Compound	Symmetry	System	measured	Method	Remark	Result
Mg2ZrCu	P4/mmm	-	-	r²SCAN	-	ΔEf 0.01 eV atom⁻¹
RbCuF6	R-3m, rhombohedral	-	-	DFT-LDA	-	hole effective mass (harmonic mean over directions) 4.690 mₑ
Ga2S3	R-3m	at 3 GPa	Ga2S3 (monoclinic, Cc) at ambient pressure: band gap 3.05 eV (single crystal, 300 K, thermoreflectance)	M08-SO	-	calculated bandgap 2.94 eV
Fe5Ni6Al	Immm, orthorhombic	-	-	GGA-PBEsol	-	V/N 10.9 Å3/atom
VPtSe3Te	Cm	-	-	r2SCAN+D3(BJ)	-	a 13.14 Å; b-axis length 3.675 Å; c-axis length 6.048 Å; calculated density 7.627 g cm⁻³; mean NN distance 2.486 Å; ∠(a, c) of the conventional cell 114.5 deg
Ba2Ni2Al	Immm, orthorhombic	-	-	BEEF-vdW	-	near-Fermi-level density of states (DOS, window half-width ≈ 0.2 eV) 0.834 states/eV per atom
RbTaCl6	R-3m, rhombohedral	-	RbTaCl6 (phase not stated): formation enthalpy -1363.9 kJ/mol (single crystal, 298 K)	PET-MAD-S 1.6 (machine-learned potential)	-	ΔEf -1.83 eV atom⁻¹
Ta4FeP	P4/mcc, tetragonal	(001)-plane biaxial strain: -2.4%	-	GGA-PBEsol	-	power reflection coefficient at 589 nm 55.41 %; n(589 nm) 4.327; imaginary refractive index (589 nm) 3.231; n(193 nm) 2.000; imaginary refractive index (193 nm) 2.429
Ir3Ni	P4/mmm, tetragonal	-	-	GGA-PBEsol	-	near-Fermi-level density of states (DOS, window half-width ≈ 0.2 eV) 1.144 states/eV per atom; average Fermi velocity 4.018 10⁵ m/s
HfGeO4	C2/m, monoclinic	-	-	SCAN	-	calculated bandgap 4.10 eV
Ag2LiSbTe4	I-42m, tetragonal	-	-	r²SCAN	-	single-crystal elastic constant C33 41.96 GPa; single-crystal elastic constant C44 15.83 GPa; Hill-averaged Poisson ratio 0.348; longitudinal acoustic velocity (polycrystalline average) 2.901 km s⁻¹; vt (polycrystal) 1.402 km s⁻¹; Debye temperature from elastic constants 145.9 K
MgCd3Zn2S6	P3m1	on the lattice of MgCd3Zn2Se6	-	TASK	-	average electron effective mass 0.26 mₑ
ZnSiO3	Pnma	-	-	WC	-	hole effective mass (harmonic mean over directions) 1.936 mₑ
chalcopyrite MgSiP2	I-42d, tetragonal	-4.5% strain applied along the [110] axis	-	LAK	-	average electron effective mass 0.36 mₑ
chalcopyrite MgSiN2	I-42d	+1.2% biaxial strain in the (001) plane	-	GGA-PBEsol	-	average electron effective mass 0.42 mₑ
IrTe6Br3	R-3c	+0.75% uniaxial strain along [0001]	-	HSE06@PBE	-	calculated minimum direct energy gap 1.726 eV
La3Co2N6	I4/mmm	-	-	r²SCAN	-	total magnetic moment per atom 0.28 Bohr magnetons per atom
C5H10N2Te2	C2/c	-	-	DFT-LDA	doubtful	average electron effective mass 2.38 mₑ
Li2SiSeO6	R3, rhombohedral	-	-	PET-OMat-S (machine-learned potential)	-	V/N 9.4 Å3/atom
C2Cl16Si6	P-1, triclinic	pressurized to 3 GPa	-	HSE06+D3	doubtful	hole effective mass (harmonic mean over directions) 2.537 mₑ
V3Al	Cmcm, orthorhombic	-	-	PET-OMAD-S (machine-learned potential)	-	ΔEf -0.13 eV atom⁻¹
hexagonal URe2	-	+1% strain applied along the [0001] axis	unstrained URe2 (P63/mmc): a = 5.433, c = 8.561 Å (diffraction)	r²SCAN	-	a 5.493 Å; c-axis length 8.233 Å; calculated density 18.85 g cm⁻³; mean NN distance 2.638 Å; minimum first-shell coordination distance d_min of U 2.664 Å; distance from uranium to the furthest atom in its first coordination sphere 2.664 Å
SrNb2O6	P-31m, trigonal	-	SrNb2O6 (P21/c): band gap 4.18 eV (powder, UV-vis diffuse reflectance absorption edge)	vdW-DF2	-	calculated minimum direct energy gap 3.777 eV
Rh4NiCu	P3m1, trigonal	-0.8% strain applied along the [0001] axis	-	GGA-PBEsol	-	a 2.657 Å; c-axis length 12.58 Å; calculated density 11.53 g cm⁻³; mean NN distance 2.577 Å; minimum first-shell coordination distance d_min of Ni 2.529 Å; distance from nickel to the furthest atom in its first coordination sphere 2.657 Å